Computed values

GFN1-xTB (tight binding) run on TiO2 (anatase), (001)-plane biaxial strain: -1.2% finished: strain-induced change in total energy = 2.005 meV atom⁻¹, avg. in-plane stress (+ = tension) = -2.615 GPa
GFN1-xTB (tight binding) run on InN [F-43m] finished: Vickers hardness (empirical model) = 4.653 GPa, polycrystalline longitudinal elastic wave velocity v_l = 4.393 km s⁻¹, speed of sound (shear waves, polycrystal) = 2.240 km s⁻¹, Debye temperature from elastic constants = 288.3 K; vs experiment: InN (P63mc): Vickers hardness 11.2 GPa, Debye temperature 674 K (300 K)
GGA-PBE run on ordered Cd0.25Hg0.25Zn0.5S [No. 8] finished: ΔE_f = -0.55 eV/atom
GGA-PBE run on AlB5N6 [No. 156], +2% uniaxial deformation along [1-100], cell otherwise fixed finished: mean nearest-neighbour (NN) spacing = 1.584 Å, shortest Al–X distance (X in the first shell) = 1.749 Å, maximum distance from Al to its first-shell neighbors = 1.912 Å
GLLB-SC run on Sn4S2SeTe [Pm], +0.5% biaxial strain in the (100) plane finished: direction-averaged hole mass m_h (harmonic mean) = 0.441 m_0
PET-OMat-S (machine-learned potential) run on NbTaN2 [P-3m1] finished: elastic constant C44 = 206.5 GPa, Poisson's ratio ν_H in the Hill approximation = 0.254, polycrystalline longitudinal elastic wave velocity v_l = 6.976 km s⁻¹, speed of sound (shear waves, polycrystal) = 4.005 km s⁻¹, Debye temperature from elastic constants = 595.1 K
GGA-PBE run on Mo4O5 [I4/m], on the lattice of Ti4O5 finished: electronic density of states near the Fermi level (within about 0.2 eV) = 0.512 states/eV per atom
GGA-PBEsol run on WCu intermetallic [No. 123] finished: ΔE_f = 0.36 eV/atom
RPBE run on Ba3ICl5, isolated sheet, at the lattice parameters of Pb3ICl5 (remark: doubtful) finished: electron affinity = 2.36 eV
r²SCAN run on CsScBr2Cl [P4/mmm] finished: electronic density of states near the Fermi level (within about 0.2 eV) = 0.526 states/eV per atom
GGA-PBEsol run on strontium ruthenium niobium oxide (Sr2RuNbO6) [No. 87], (001)-plane biaxial strain: +0.8% finished: electronic density of states near the Fermi level (within about 0.2 eV) = 0.338 states/eV per atom, spin polarization near the Fermi level = -70.07 %, highest spin magnetic moment among all atomic sites = 0.743 Bohr magnetons, strain-induced change in total energy = 1.455 meV atom⁻¹, avg. in-plane stress (+ = tension) = 2.637 GPa
MS2 run on TaSbO5 [I4mm] (remark: doubtful: it includes the strain energy of another functional's geometry) finished: ΔE_f = -2.02 eV/atom
LAK run on ordered Sn0.5Si0.5O2 [No. 9] finished: conduction-band effective mass = 0.49 m_0
LDA run on Mg3FeF8 [Cmmm], +3.6% shear strain between [010] and [100] finished: highest spin magnetic moment among all atomic sites = 3.528 Bohr magnetons
TPSS run on Ag3Cu3In2 intermetallic [No. 25], uniaxial strain ∥ [100]: -2% finished: electronic density of states near the Fermi level (within about 0.2 eV) = 0.296 states/eV per atom
GGA-PBEsol run on wurtzite ZnS, uniaxial strain ∥ [0001]: +0.75% finished: average volume per atom = 19.3 Å3/atom; vs experiment: unstrained ZnS (P63mc): volume 19.81 Å³/atom (diffraction)
SevenNet-0 (machine-learned potential) run on In4Al2NSb5 [No. 156] finished: average volume per atom = 30.7 Å3/atom
GGA-PBEsol run on RbGeBrI2 [Cm] finished: Rb-site bond length averaged over the 12 nearest neighbours = 4.118 Å
GGA-PBEsol run on t-HfO2 finished: ΔE_f = -3.59 eV/atom; vs experiment: HfO2 (monoclinic, P21/c): formation enthalpy -1144.7 kJ/mol (298 K)
LDA run on AgSn2SbBr8 [P4mm] (remark: doubtful: it includes the strain energy of another functional's geometry) finished: ΔE_f = -0.67 eV/atom
GGA-PBE run on pyrite-type GeO2, at 8 GPa finished: theoretical lowest direct band-gap energy E_dir = 1.137 eV; vs experiment: GeO2 (rutile, P42/mnm) at ambient pressure: band gap 4.68 eV (10 K, optical absorption)
GGA-PBE run on TaNbCo4 [P-6m2], -1.6% biaxial strain in the (0001) plane (remark: doubtful) finished: strain-induced change in total energy = 7.754 meV atom⁻¹
GGA-PBE run on MgCdGe2O6 [Pmn21] (remark: doubtful: it includes the strain energy of another functional's geometry) finished: ΔE_f = -1.57 eV/atom
HSE06@PBE run on wurtzite AlSb, uniaxial strain ∥ [0001]: -0.75% finished: theoretical lowest direct band-gap energy E_dir = 1.530 eV; vs experiment: unstrained AlSb (F-43m): smallest direct gap 2.2 eV
LDA run on FeSi [P63/mmc] finished: electronic density of states near the Fermi level (within about 0.2 eV) = 1.256 states/eV per atom, mean Fermi speed = 2.316 10⁵ m/s, spin polarization near the Fermi level = -50.22 %, highest spin magnetic moment among all atomic sites = 1.276 Bohr magnetons
GLLB-SC run on hafnium tin oxide (HfSn3O8) [No. 10] finished: theoretical electronic band gap = 3.84 eV
r²SCAN run on ruthenium silicide (RuSi) [No. 198], at the lattice parameters of NiSi finished: theoretical electronic band gap = 0.28 eV; vs experiment: unstrained RuSi (P213): band gap 0.31 eV (activated resistivity)
PW91 run on TaSiC2 [No. 156] finished: electronic density of states near the Fermi level (within about 0.2 eV) = 0.286 states/eV per atom
MACE-MPA-0 (machine-learned potential) run on tantalum oxide (TaO4) [No. 124] finished: average volume per atom = 11.3 Å3/atom
r2SCAN+D3(BJ) run on ordered GaTe0.25Se0.5S0.25 [No. 156] finished: average volume per atom = 25.2 Å3/atom
GGA-PBE run on copper vanadium oxide (CuV2O6) [No. 2], (010)-plane biaxial strain: +1.5% finished: highest spin magnetic moment among all atomic sites = 0.677 Bohr magnetons; vs experiment: unstrained CuV2O6 (triclinic, P-1): ordered moment 0.7 μB (for Cu, 0 K, powder neutron diffraction with NMR extrapolation)
GGA-PBEsol run on indium gallium antimonide (In2GaSb3) [No. 44], uniaxial strain ∥ [100]: +2.4% (remark: doubtful: the gap is so narrow that the bands may be crossed or inverted) finished: theoretical electronic band gap = 0.04 eV